defect chalcopyrite mercury gallium selenide (I-4), using the r2SCAN-rVV10 relaxed structure
functional: DD-r²SCANH with spin-orbit coupling
computed direct band gap: 1.98 eV
experiment: smallest direct gap 1.95 eV (thiogallate, 300 K, optical)

Cs2CuCl4 (Pnma)
functional: HSEsol
computed direct band gap: 2.49 eV

monoclinic lanthanum dititanate, at the r²SCAN equilibrium geometry
functional: TASK
computed direct band gap: 3.74 eV
experiment: optical gap 4.0 eV

rutile germanium oxide
functional: r²SCANh
computed direct band gap: 3.67 eV
experiment: band gap 4.6 eV (rutile)

rhombohedral BiI3 (R-3)
functional: RPBE
remark: it relaxed far from the starting structure
computed direct band gap: 2.64 eV
experiment: smallest direct gap 1.96 eV (single crystal, spectroscopic ellipsometry)

SrBi2Nb2O9 (Cmc21)
functional: r²SCAN0
computed direct band gap: 4.71 eV
experiment: band gap 3.43 eV (orthorhombic)

orthorhombic zinc silicon nitride (Pna2<sub>1</sub>), at the r²SCAN equilibrium geometry
functional: G₀W₀@HSE06
computed direct band gap: 5.88 eV

mercury(I) fluoride (HgF) (I4/mmm)
functional: vdW-DF2
computed direct band gap: 2.08 eV

YAB (yttrium aluminum borate) (R32)
functional: hybrid DFT (HSE06)
computed direct band gap: 7.45 eV
experiment: optical gap 7.29 eV (vacuum-ultraviolet transmission cutoff)

γ-CuI (F-43m), on the r2SCAN+rVV10 structure
functional: LC-ωPBE
computed direct band gap: 7.38 eV
experiment: band gap 3.06 eV (sphalerite, 298 K)

Cs2HgCl4 (Pnma)
functional: HSE06+D3
computed direct band gap: 4.34 eV

AuRbI<sub>3</sub> (C2/m), using the r2SCAN-rVV10 relaxed structure
functional: G₀W₀@r²SCAN
computed direct band gap: 1.10 eV

dicopper tin trisulfide (Cu<sub>2</sub>SnS<sub>3</sub>) (Cc), at the r²SCAN equilibrium geometry
functional: hybrid DFT (HSE06)
computed direct band gap: 0.58 eV

RbSn2Br5 (I4/mcm), on the r2SCAN+rVV10 structure
functional: r²SCANh
computed direct band gap: 3.33 eV
experiment: optical gap 3.2 eV (powder, optical spectroscopy)

BiVO2(SeO3)2 (P21/c), on the r2SCAN structure
functional: PBE0
computed direct band gap: 4.43 eV

PbVO<sub>5</sub>SeF (Pbca), at the r²SCAN equilibrium geometry
functional: DD-r²SCANH with spin-orbit coupling
computed direct band gap: 4.88 eV

Cs3Bi2I6Cl3 (P-3m1), on the r2SCAN+rVV10 structure
functional: evGW0
computed direct band gap: 3.72 eV
experiment: band gap 2.07 eV

calcium tantalum oxynitride (CaTaO<sub>2</sub>N) (Pmc2<sub>1</sub>), at the r²SCAN equilibrium geometry
functional: an optimally tuned hybrid with spin-orbit coupling
computed direct band gap: 2.86 eV
experiment: CaTaO2N (perovskite, Pnma): optical gap 2.4 eV (powder, 298 K, diffuse reflectance onset)

NiYSb (F-43m), at the r²SCAN equilibrium geometry
functional: DD-r²SCANH
computed direct band gap: 1.49 eV

lithium hydroxide (LiOH) (P4/nmm)
functional: PBE+D3
computed direct band gap: 4.36 eV

RbTi2(PO4)3 (R-3c)
functional: B3LYP
computed direct band gap: 4.61 eV

V<sub>2</sub>ZnBa<sub>2</sub>O<sub>8</sub> (P2<sub>1</sub>/c)
functional: r²SCANh
computed direct band gap: 4.89 eV

zinc-blende BP (F-43m)
functional: AM05
computed direct band gap: 3.35 eV
experiment: BP (F-43m): smallest direct gap 4.25 eV (film, photo- and electroreflectance)

Dy2S3 (Pnma), on the r2SCAN structure
functional: LAK
remark: 4f levels left out
computed direct band gap: 1.38 eV
experiment: band gap 1.77 eV (orthorhombic)